Calculated properties

| crystal | symmetry | case | functional | result | experiment |
|---|---|---|---|---|---|
| AgCu2Sn4 intermetallic | - | (10-11) surface slab, roughly 7 angstroms thick, using the ordered phase's crystallographic axes | GGA-PBEsol | lattice parameter a 4.342 Å; cell length b 18.08 Å; mean nearest-neighbour distance 2.642 Å; vertical distance between the top and bottom atoms 5.758 Å | - |
| zeta′-SnAu5 | - | - | r²SCAN | lattice parameter a 5.103 Å; c-axis lattice parameter 14.67 Å | a = 5.092, c = 14.333 Å (diffraction) |
| NbVSb4 | Cm | - | r²SCAN | lattice parameter a 10.16 Å; cell length b 3.646 Å; c-axis lattice parameter 8.240 Å; calculated density 7.963 g/cm^3; mean nearest-neighbour distance 2.808 Å; lattice angle β of the conventional cell 120.5 ° | - |
| mullite-type Al4Bi2O9 | - | aluminum-site mercury (6-fold site), 1-in-8 replacement | r²SCAN | lattice parameter a 7.802 Å; cell length b 8.360 Å; c-axis lattice parameter 5.824 Å; ⟨dNN⟩ (dopant site, 6-fold coordination) 2.227 Å; relative change in volume per atom 6.046 % | - |